B1WC run on SO2 [Aea2], +0.8% uniaxial strain along [100] finished: onset of strong absorption (10 per μm) = 5.203 eV, reflectance at 589 nm = 6.218 %, refractive index at 589 nm = 1.664, extinction coefficient at 589 nm = 0.000, refractive index at 193 nm = 2.239, extinction coefficient at 193 nm = 0.543; vs lab value: SO2 (Aea2): refractive index = 1.48 (film, at 670 nm, 85 K, two-angle laser interferometry)
TASK run on O6Sb2Se [Ccce] finished: onset of strong absorption (10 per μm) = 3.977 eV, reflectance at 589 nm = 15.66 %, refractive index at 589 nm = 2.310, extinction coefficient at 589 nm = 0.000, refractive index at 193 nm = 2.670, extinction coefficient at 193 nm = 1.396
rev-vdW-DF2 run on AgCdCsSe2 [I-4m2] finished: onset of strong absorption (10 per μm) = 2.135 eV, reflectance at 589 nm = 23.93 %, refractive index at 589 nm = 2.829, extinction coefficient at 589 nm = 0.462, refractive index at 193 nm = 1.570, extinction coefficient at 193 nm = 2.054
LDA+U run on Ti4Co3IrAs4 [P-43m] finished: onset of strong absorption (10 per μm) = 1.953 eV, reflectance at 589 nm = 57.66 %, refractive index at 589 nm = 7.082, extinction coefficient at 589 nm = 1.262, refractive index at 193 nm = 1.850, extinction coefficient at 193 nm = 2.611
PBEsol run on F6LiRb2Rh [Fm-3m] finished: onset of strong absorption (10 per μm) = 5.095 eV, reflectance at 589 nm = 7.705 %, refractive index at 589 nm = 1.766, extinction coefficient at 589 nm = 0.050, refractive index at 193 nm = 2.564, extinction coefficient at 193 nm = 1.357
HSE12s run on RbAgC2 [P42/mmc] finished: onset of strong absorption (10 per μm) = 4.156 eV, reflectance at 589 nm = 8.968 %, refractive index at 589 nm = 1.855, extinction coefficient at 589 nm = 0.000, refractive index at 193 nm = 1.377, extinction coefficient at 193 nm = 0.676
HSE06 run on Al2Be8CoIr [P-4m2], at 3 gigapascals finished: onset of strong absorption (10 per μm) = 1.454 eV, reflectance at 589 nm = 43.70 %, refractive index at 589 nm = 4.564, extinction coefficient at 589 nm = 1.210, refractive index at 193 nm = 2.398, extinction coefficient at 193 nm = 2.506
r²SCAN run on K6OSe2 [P-3m1], +4.5% shear strain between [1-100] and [0001] finished: onset of strong absorption (10 per μm) = 3.244 eV, reflectance at 589 nm = 12.38 %, refractive index at 589 nm = 2.086, extinction coefficient at 589 nm = 0.011, refractive index at 193 nm = 1.361, extinction coefficient at 193 nm = 1.523
revM06 run on Hg3Mg2Se5 [I-4m2] finished: onset of strong absorption (10 per μm) = 3.151 eV, reflectance at 589 nm = 18.16 %, refractive index at 589 nm = 2.485, extinction coefficient at 589 nm = 0.000, refractive index at 193 nm = 2.190, extinction coefficient at 193 nm = 1.173
PBEsol run on GeHfO4 [I41/a], under biaxial strain of +2.4% in the (110) plane finished: onset of strong absorption (10 per μm) = 4.472 eV, reflectance at 589 nm = 14.83 %, refractive index at 589 nm = 2.252, extinction coefficient at 589 nm = 0.000, refractive index at 193 nm = 2.868, extinction coefficient at 193 nm = 0.928
PBEsol run on cubic double perovskite AlO6Sr2Ta, +2% [110] uniaxial strain finished: onset of strong absorption (10 per μm) = 4.395 eV, reflectance at 589 nm = 13.81 %, refractive index at 589 nm = 2.183, extinction coefficient at 589 nm = 0.000, refractive index at 193 nm = 2.008
PBEsol run on Ge2N4Si [I-42d], +1% [001] uniaxial strain finished: onset of strong absorption (10 per μm) = 4.287 eV, reflectance at 589 nm = 17.50 %, refractive index at 589 nm = 2.438, extinction coefficient at 589 nm = 0.000, refractive index at 193 nm = 2.819, extinction coefficient at 193 nm = 1.090
HSE06 run on MoO6Sr3 [C2/m], at 10 gigapascals finished: onset of strong absorption (10 per μm) = 4.398 eV, reflectance at 589 nm = 12.62 %, refractive index at 589 nm = 2.102, extinction coefficient at 589 nm = 0.000, refractive index at 193 nm = 1.445, extinction coefficient at 193 nm = 0.803
PBEsol run on MnMoO4 [P4/nbm] (remark: not the ground state) finished: onset of strong absorption (10 per μm) = 1.171 eV, reflectance at 589 nm = 30.09 %, refractive index at 589 nm = 2.975, extinction coefficient at 589 nm = 1.105, refractive index at 193 nm = 2.062, extinction coefficient at 193 nm = 1.460; vs lab value: MnMoO4 (C2/m): refractive index = 2.11 (mean index, strongly birefringent)
PBEsol run on BaP3 [P21/c] finished: onset of strong absorption (10 per μm) = 1.736 eV, reflectance at 589 nm = 41.26 %, refractive index at 589 nm = 4.266, extinction coefficient at 589 nm = 1.149, refractive index at 193 nm = 1.793, extinction coefficient at 193 nm = 2.364
DD-RSH-CAM run on gurimite (Ba3O8V2) finished: onset of strong absorption (10 per μm) = 7.236 eV, reflectance at 589 nm = 9.081 %, refractive index at 589 nm = 1.863, extinction coefficient at 589 nm = 0.000, refractive index at 193 nm = 2.234, extinction coefficient at 193 nm = 0.000
B3PW91 run on RhBiSe [P213] finished: onset of strong absorption (10 per μm) = 1.681 eV, reflectance at 589 nm = 55.77 %, refractive index at 589 nm = 6.351, extinction coefficient at 589 nm = 1.842, refractive index at 193 nm = 1.179, extinction coefficient at 193 nm = 2.348
PBEsol run on AgCNSe [Pnnm] finished: onset of strong absorption (10 per μm) = 3.237 eV, reflectance at 589 nm = 18.17 %, refractive index at 589 nm = 2.485, extinction coefficient at 589 nm = 0.051, refractive index at 193 nm = 1.794, extinction coefficient at 193 nm = 0.957
rMS-RPBEl run on Ba2Bi2O7 [C2/m] finished: onset of strong absorption (10 per μm) = 2.033 eV, reflectance at 589 nm = 22.89 %, refractive index at 589 nm = 2.659, extinction coefficient at 589 nm = 0.636, refractive index at 193 nm = 1.736, extinction coefficient at 193 nm = 0.257
PBEsol run on Cl6IrKMg [P312], at the lattice parameters of RbMgIrCl6 finished: onset of strong absorption (10 per μm) = 4.015 eV, reflectance at 589 nm = 12.28 %, refractive index at 589 nm = 2.079, extinction coefficient at 589 nm = 0.011, refractive index at 193 nm = 1.674, extinction coefficient at 193 nm = 0.976
HSE06+D3 run on BiSF [P3m1] (remark: doubtful: it relaxed to a cell whose proportions differ from the given one's by over 8%) finished: onset of strong absorption (10 per μm) = 3.423 eV, reflectance at 589 nm = 20.39 %, refractive index at 589 nm = 2.647, extinction coefficient at 589 nm = 0.000, refractive index at 193 nm = 2.060, extinction coefficient at 193 nm = 2.125
r²SCAN run on orthorhombic ZnSiN2 [Pna21] finished: onset of strong absorption (10 per μm) = 5.344 eV, reflectance at 589 nm = 14.19 %, refractive index at 589 nm = 2.209, extinction coefficient at 589 nm = 0.000, refractive index at 193 nm = 2.883, extinction coefficient at 193 nm = 0.857; vs lab value: ZnSiN2 (Pna21): refractive index = 2.179 (film, at 676.4 nm, in the basal plane, TE min guided mode, assumed to be n_x)
r²SCAN run on Cs6BiSbSe6 [R3m], on the lattice of Cs6BiSbTe6 finished: onset of strong absorption (10 per μm) = 2.698 eV, reflectance at 589 nm = 15.80 %, refractive index at 589 nm = 2.320, extinction coefficient at 589 nm = 0.004, refractive index at 193 nm = 1.591, extinction coefficient at 193 nm = 1.377
M11 run on Cd2CuGaS4 [Pmn21], at the lattice parameters of CuCd2GaSe4 finished: onset of strong absorption (10 per μm) = 6.742 eV, reflectance at 589 nm = 9.768 %, refractive index at 589 nm = 1.909, refractive index at 193 nm = 2.317, extinction coefficient at 193 nm = 0.005
PBEsol run on 4H-SZn finished: onset of strong absorption (10 per μm) = 3.632 eV, reflectance at 589 nm = 22.33 %, refractive index at 589 nm = 2.792, extinction coefficient at 589 nm = 0.013, refractive index at 193 nm = 2.316, extinction coefficient at 193 nm = 2.182; vs lab value: SZn (phase not stated): refractive index = 2.37 (mean index)
LC-ωPBE run on Lu3FeO6 [Cmc21] finished: onset of strong absorption (10 per μm) = 10.03 eV, reflectance at 589 nm = 7.055 %, refractive index at 589 nm = 1.723, extinction coefficient at 589 nm = 0.000, refractive index at 193 nm = 1.820, extinction coefficient at 193 nm = 0.000
r²SCAN run on Lu2Ge2O5 [P-3m1], on the lattice of Sc2Ge2O5 (remark: doubtful: the k-mesh, or the interpolation on it, may be too coarse) finished: onset of strong absorption (10 per μm) = 2.574 eV
r2SCANh+SOC run on CaS3Sn2 [P-3m1], at 4.5 gigapascals finished: onset of strong absorption (10 per μm) = 2.164 eV, reflectance at 589 nm = 37.42 %, refractive index at 589 nm = 4.107, extinction coefficient at 589 nm = 0.410, refractive index at 193 nm = 1.350, extinction coefficient at 193 nm = 2.279
OFR2 run on H4GeNCl3 [R3] finished: onset of strong absorption (10 per μm) = 3.265 eV, reflectance at 589 nm = 10.80 %, refractive index at 589 nm = 1.979, extinction coefficient at 589 nm = 0.000, refractive index at 193 nm = 2.037, extinction coefficient at 193 nm = 0.530
PBEsol run on SbAlO3 [Cm] finished: onset of strong absorption (10 per μm) = 3.483 eV, reflectance at 589 nm = 18.42 %, refractive index at 589 nm = 2.504, extinction coefficient at 589 nm = 0.000, refractive index at 193 nm = 2.139, extinction coefficient at 193 nm = 1.668
r²SCAN run on GaIn2N3 [Imm2] finished: onset of strong absorption (10 per μm) = 2.203 eV, reflectance at 589 nm = 20.12 %, refractive index at 589 nm = 2.535, extinction coefficient at 589 nm = 0.445, refractive index at 193 nm = 2.254, extinction coefficient at 193 nm = 1.316
rMGGAC run on Pb6S2SeTe3 [C2/m] finished: onset of strong absorption (10 per μm) = 1.850 eV, reflectance at 589 nm = 47.60 %, refractive index at 589 nm = 5.290, extinction coefficient at 589 nm = 0.906, refractive index at 193 nm = 0.960, extinction coefficient at 193 nm = 1.634